Calculated properties

| Crystal | Space group | Theory | Computed band gap E$_g$ [eV] | observed |
|---|---|---|---|---|
| ScNbN$_2$ | P6$_3$/mmc | HSEsol | 0.35 | - |
| Ag$_{15}$CuTa$_{15}$NbO$_{48}$ | R3 | r²SCANh | 1.94 | - |
| Os$_2$Be$_2$AlSiH | P1 | r2SCAN | 0.95 | - |
| Zn$_2$SnSiN$_4$ | Pna2$_1$ | r²SCAN+rVV10 | 1.88 | - |
| NaLi$_9$Pt$_7$As$_4$ | P$\bar{6}$ | r²SCAN+rVV10 | 0.00 | - |
| Ca$_{16}$CuTi$_{15}$O$_{48}$ | P$\bar{1}$ | r²SCANh | 1.16 | - |
| ordered Rb$_{0.5}$K$_{0.5}$Si | P23 | DD-r²SCANH with spin-orbit coupling | 2.29 | - |
| CaS (calcium sulfide) | P6$_3$/mmc | HSE06 | 3.39 | CaS (Fm-3m): band gap 4.41 eV |
| CsVTeO5 | P21/c | HSE06 | 4.59 | - |
| Ca$_4$Fe$_{14}$O$_{25}$ | R32 | r²SCAN+U | 1.48 | - |
| CuGaO2 | Pna21 | HSE06 | 1.21 | band gap 1.47 eV (powder, diffuse reflectance absorption edge) |
| KGe$_3$P$_3$ | C2/m | r²SCAN+rVV10 | 0.61 | - |
| Rb$_2$ZnSnO$_4$ | Pca2$_1$ | HSE06 | 3.70 | - |
| TiNi$_6$Si | P4/mmm | r2SCAN | 0.00 | - |
| YAl15N16 | P-42m | HSE06 | 3.90 | - |
| Rb$_2$SrB$_3$CN$_2$ | C2 | PBEsol | 0.00 | - |